At the PBEsol level, wurtzite CdSe (space group P63mc) shows a cell volume per atom of 28 Å3/atom. Experimentally, it has a volume of 28.05 Å³/atom (diffraction). According to MACE-MPA-0 (machine-learned potential), Ta2SiP3 (space group P-4m2, #115) has a cell volume per atom of 15 Å3/atom.